* Cd₄GeS₆ (cadmium thiogermanate) [Cc, monoclinic]: hybrid DFT (HSE06) calculated least direct gap 2.45 eV [expt.: band gap 2.49 eV (single crystal, direct, photocurrent quantum yield spectra)]
* AsSeS₅ [P1, triclinic]: hybrid DFT (HSE06) calculated least direct gap 2.90 eV, calculated band gap with spin-orbit coupling 2.83 eV
* Ca₃Ga₃NbSi₂O₁₄ (CNGS) [P321, trigonal]: hybrid DFT (HSE06) calculated least direct gap 5.43 eV, calculated band gap with spin-orbit coupling 5.33 eV
* NaAlSe₂ [I4/mcm, tetragonal]: hybrid DFT (HSE06) calculated least direct gap 3.50 eV, density 3.73 g/cm³, energy above competing phases 28 meV/atom
* SrGa₂Ge₂O₈ [P2₁/c, monoclinic]: hybrid DFT (HSE06) calculated least direct gap 5.16 eV, calculated band gap with spin-orbit coupling 5.16 eV, density 4.28 g/cm³, energy above competing phases -36 meV/atom
* PbSnS₂ [Pmc2₁, orthorhombic]: hybrid DFT (HSE06) calculated least direct gap 1.58 eV
* Lu₆In₅AlO₁₈ [Cm, monoclinic]: r²SCANh calculated least direct gap 3.48 eV, calculated band gap with spin-orbit coupling 3.35 eV, density 8.23 g/cm³, energy above competing phases 36 meV/atom
* NiMnF₆ [R3̄, rhombohedral]: hybrid DFT (HSE06) calculated least direct gap 4.51 eV, density 3.86 g/cm³, energy above competing phases -74 meV/atom
* DyBr₂Cl [C2/m, monoclinic]: hybrid DFT (HSE06) (remark: 4f levels left out) calculated least direct gap 5.01 eV, calculated band gap with spin-orbit coupling 4.90 eV
* MgTiN₂ [R3̄m, rhombohedral]: hybrid DFT (HSE06) calculated least direct gap 2.56 eV
* Pr₂VO₄(AsO₄) [I4̄m2, tetragonal]: hybrid DFT (HSE06) (remark: 4f levels left out) calculated least direct gap 5.09 eV
* TaNbO5 [Pnma]: hybrid DFT (HSE06) calculated least direct gap 3.99 eV, calculated band gap with spin-orbit coupling 3.97 eV, density 4.73 g/cm³, energy above competing phases 60 meV/atom
* Li₂MgGeO₄ (lithium magnesium germanate) [Pmn2₁, orthorhombic]: hybrid DFT (HSE06) calculated least direct gap 5.81 eV [expt.: band gap 5.47 eV (orthorhombic Pmn2_1, powder, 300 K, diffuse reflectance spectroscopy)]
* ordered Mg₀.₄Cd₀.₆Se [I4̄m2, tetragonal]: hybrid DFT (HSE06) calculated least direct gap 2.25 eV, calculated band gap with spin-orbit coupling 2.12 eV
* Y₃MoO₆ [R3̄, rhombohedral]: hybrid DFT (HSE06) calculated least direct gap 3.26 eV
* Ti₂SnO₆ [P4₂/mnm, tetragonal]: hybrid DFT (HSE06) calculated least direct gap 3.27 eV
* ZrSe₂S [P2₁/m, monoclinic]: hybrid DFT (HSE06) calculated least direct gap 1.39 eV
* ScIrO₃ [Pnma, orthorhombic]: hybrid DFT (HSE06) calculated least direct gap 3.25 eV
* LaLuO₃ (lanthanum lutetium oxide) [Pnma, orthorhombic]: hybrid DFT (HSE06) calculated least direct gap 6.36 eV, calculated band gap with spin-orbit coupling 6.33 eV, density 8.19 g/cm³, energy above competing phases 9 meV/atom [expt.: optical gap 5.6 eV (at an unstated temperature, on a single crystal), optical gap 5.6 eV (perovskite)]
* Ca4Sb2S [I-42d]: hybrid DFT (HSE06) calculated least direct gap 1.74 eV, calculated band gap with spin-orbit coupling 1.57 eV, density 3.64 g/cm³, energy above competing phases 72 meV/atom
* MgAl2S4 [R-3m]: HSE06+D3 calculated least direct gap 3.36 eV, density 2.48 g/cm³, energy above competing phases 60 meV/atom [expt.: MgAl2S4 (Pnma): band gap 4.33 eV (single crystal, 13 K, optical absorption)]
* calcium ferrite-type strontium scandate: hybrid DFT (HSE06) calculated least direct gap 5.15 eV
* ordered AgGa₀.₅Al₀.₅O₂ [Pc, monoclinic]: hybrid DFT (HSE06) calculated least direct gap 2.31 eV, density 5.87 g/cm³, energy above competing phases 46 meV/atom
* Sr₂Sc₂O₅ [Ima2, orthorhombic]: r²SCAN+rVV10 calculated least direct gap 3.65 eV